At the SCAN level, Ca3PClBr2 in P4/mmm shows a mean atomic volume of 27.8 Å3/atom.
At the r2SCAN level, VWB4 in Pmmm (-2% [100] uniaxial strain) shows a computed bandgap energy of 0.00 eV.
At the r2SCAN level, CdHg2ZnTe4 in I-4 (biaxially strained by +1.6% in the (001) plane) shows a strain-induced change in total energy of 2.197 meV per atom and an average in-plane normal stress (+ tensile, − compressive) of 0.680 GPa.
As measured, unstrained TaSi2 (C40, P6222) has a density of 9140 kg/m³. According to r2SCAN, TaSi2 in C2/m (-1% [001] uniaxial strain) has a cell parameter a of 9.388 Å, a cell parameter along the b axis of 2.808 Å, a c lattice constant of 8.132 Å, a crystal density of 8.106 g cm⁻³, an average nearest-neighbor distance of 2.580 Å and a minimum distance from Si to its nearest neighbors of 2.517 Å.
According to OFR2, CsHgZn3As3 in Pmm2 has a heat of formation of -0.23 eV atom⁻¹.
At the PET-OMAD-S (machine-learned potential) level, chalcopyrite CdGeP2 in I-42d (ordered I-4 structure) shows a total-energy difference E − E(ordered I-42d) of 0.000 meV per atom.
As measured, InSe (P63/mmc) has a band gap of 1.34 eV (as the energy of the lowest free exciton, at 17 K, by optical absorption, on a single crystal). According to HSE06+D3, beta-InSe in P63/mmc (+2% uniaxial strain along [0001], other dimensions held) has a computed minimum vertical band gap of 1.389 eV.
According to r2SCAN, AuPd2InSn4 in P-3m1 (cell parameters taken from AuCu2InSn4) has a DOS near E_F (about ±0.2 eV) of 0.362 states/eV per atom.
According to r2SCAN, Y3Au2Cd3 in P-62m has a mean atomic volume of 24.0 Å3/atom.
At the r2SCAN-L level, Pt5S2Se4Te4 in P3m1 shows a DOS near E_F (about ±0.4 eV) of 0.322 states/eV per atom.
According to rMS-RPBEl, WCoCu4 in F-43m (remark: doubtful: it includes the strain energy of another functional's geometry) has a heat of formation of 0.31 eV atom⁻¹.
According to PBEsol, PuIn2 in Fd-3m has a maximum local spin moment of 5.429 μB, a VRH Poisson's ratio of 0.297, a polycrystalline P-wave velocity of 3.119 km/s, a polycrystalline transverse sound velocity of 1.674 km/s and a Debye temperature from elastic constants of 191.6 K.
At the PBEsol level, Ca4PdS6 in R-3c shows a heat of formation of -1.58 eV atom⁻¹.
According to PET-OMAD-S (machine-learned potential), Pb2SnS3 in Pmmn (biaxially strained by -1% in the (001) plane) has a strain-induced change in total energy of 2.396 meV per atom and an average in-plane normal stress (+ tensile, − compressive) of -1.562 GPa.
According to PBEsol+DMFT, HfZrRu2N4 in P3m1 has a largest persistent d-electron local moment in the paramagnet of 0.118 μB, a max. instantaneous d moment of 1.604 μB and an effective mass enhancement of 1.120.
In the lab, Ta2O5 (phase not stated) shows a refractive index of 2.27 (at 488 nm). At the G0W0+BSE level, Ta2O5 in C2/m shows an E_b (lowest direct exciton) of 0.756 eV, an energy of the lowest optically active exciton of 4.969 eV and an index of refraction n at a wavelength of 589 nm accounting for electron-hole attraction of 1.951.
At the PBEsol level, Ni3Au2AgIn2 in Amm2 shows a heat of formation of -0.02 eV atom⁻¹.
According to r2SCAN, Sn6CuTe2 in P-62m has a heat of formation of 0.16 eV atom⁻¹.
According to HSE06, La6IrO12 in R-3 has a computed bandgap energy of 0.53 eV.
According to r2SCAN, Cd2Mn2SSe3 in P1 (-1.2% [001] uniaxial strain) has an effective mass of electrons of 0.20 mₑ.
According to PET-OMAD-S (machine-learned potential), Sc8AsP3S4 in R-3m has a lowest optical-branch frequency at the BZ center (negative for an imaginary mode) of 123.6 cm^-1.
According to PBEsol, LiRuC2O6 in R-3 (remark: without LO-TO splitting) has a highest Γ-point phonon frequency of 1359 cm^-1.
According to PBEsol, Ca3Au2Zn2Sb4 in P-3m1 (-2.4% biaxial strain in the (0001) plane) has a mean atomic volume of 24.3 Å3/atom.
At the rev-vdW-DF2 level, AlSe2 in P-3m1 shows a mean atomic volume of 20.9 Å3/atom.
According to r2SCAN, Ga2Al4P3As3 in Cm (remark: doubtful) has an effective mass of electrons of 0.34 mₑ.
In the lab, TiSi (Pnma) shows a formation enthalpy of -145 kJ/mol (direct reaction calorimetry). At the LDA level, TiSi in Cmmm shows a heat of formation of -0.63 eV atom⁻¹.
According to PET-OMat-S (machine-learned potential), RbLaV2O6 in Fm-3m has a lowest optical-branch frequency at the BZ center (negative for an imaginary mode) of -604.4 cm^-1.
At the PBEsol level, PtHgF6 in R-3 shows a computed minimum vertical band gap of 1.749 eV.
According to HSE06, VWO4 in Pmc21 (on the lattice of TiVO4) has a DOS near E_F (about ±0.4 eV) of 0.116 states/eV per atom, a spin polarization ratio near the Fermi energy of -0.57 % and a maximum local spin moment of 1.583 μB.
According to rev-vdW-DF2, Sb2Te3 in P-3m1 (+2% [1-100] uniaxial strain) has a strain-induced change in total energy of 2.022 meV per atom and a uniaxial stress σ (positive in tension) of 0.985 GPa.
According to PBEsol, Ag2TiWO6 in R3 has a harmonic average of the effective mass of holes over crystal directions of 1.858 mₑ.
At the AM05 level, CsKLiSb in P2_1/m shows a mean atomic volume of 38.8 Å3/atom.